GaAlCO (space group P3m1), at 20 GPa by PET-OMat-S (machine-learned potential) → volume 10.9 Å³/atom
Zn2SeTe (space group Pm), Pm order with 56% unlike pairs by PET-OMat-S (machine-learned potential) → volume 26.5 Å³/atom
Sr5V3Ni2O15 (space group P-3m1, trigonal) by PBE+U → volume 12.3 Å³/atom
ZrWMo2S8 (space group Pmm2, orthorhombic), under uniaxial strain of +2% in the [100] direction by optB88-vdW → volume 19.6 Å³/atom
hydrogen sulfide (space group P42nm, tetragonal) by LDA → volume 11.9 Å³/atom [experiment: H2S (P42): volume = 15.50 Å³/atom (diffraction)]
Sn4SSe2Te (space group Pmm2) by MACE-MPA-0 (machine-learned potential) → volume 29.0 Å³/atom
zinc-blende magnesium oxide by PBE → volume 12.3 Å³/atom [experiment: MgO (Fm-3m): volume = 9.33 Å³/atom (diffraction)]
τ-boride Ti3Co20B6 by PBE → volume 9.9 Å³/atom
CdInAlO4 (space group R3m, rhombohedral), biaxially strained by +1.5% in the (0001) plane by LAK → volume 12.8 Å³/atom
CaYCo4O7 (space group C2, monoclinic) by PBE+U → volume 12.9 Å³/atom
TiTa2AlCo8 (space group P3m1, trigonal) by PBEsol → volume 12.0 Å³/atom
Pb3ZnS2Se2 (space group Cm, monoclinic) by PBEsol → volume 30.4 Å³/atom
niobium monoxide (space group Pm-3m, cubic), biaxially strained by +2% in the (001) plane by r²SCAN → volume 12.9 Å³/atom [experiment: unstrained NbO (Pm-3m): volume = 12.44 Å³/atom (diffraction)]
MnFePtNi (space group Pmmm, orthorhombic), biaxially strained by +1.5% in the (001) plane by PBE → volume 13.2 Å³/atom
Ca3AsPO8 (space group R3m, rhombohedral), under uniaxial strain of +3% in the [11-20] direction by PBEsol → volume 12.2 Å³/atom
NaLiCu2Se2 (space group Immm, orthorhombic) by PET-OMat-S+D3(BJ) (machine-learned potential) → volume 23.5 Å³/atom
BAlNSb (space group Pmm2), at 3 GPa by PET-MAD-S 1.6 (machine-learned potential) → volume 14.2 Å³/atom
Sr2FeNbO6 (space group P4/mmm) by MACE-MPA-0 (machine-learned potential) → volume 13.2 Å³/atom
Dy2MnCu6Zn3 (space group P2/m) by PBE → volume 15.8 Å³/atom
gold(I) chloride (space group I41/amd, tetragonal) by PBEsol → volume 24.7 Å³/atom
VNbCN (space group P4/mmm), -2.4% biaxial strain in the (001) plane by PET-OMAD-S (machine-learned potential) → volume 9.4 Å³/atom
CsCu3O2 (space group P-3m1, trigonal) by PBEsol+U → volume 20.3 Å³/atom [experiment: volume = 21.65 Å³/atom (diffraction)]
WO3 (space group Pm-3m) by PBE → volume 14.0 Å³/atom [experiment: WO3 (P21/c): volume = 13.22 Å³/atom (diffraction)]
TiMo2NiGe8 (space group Pm, monoclinic), biaxially strained by -3% in the (010) plane by PBE → volume 15.7 Å³/atom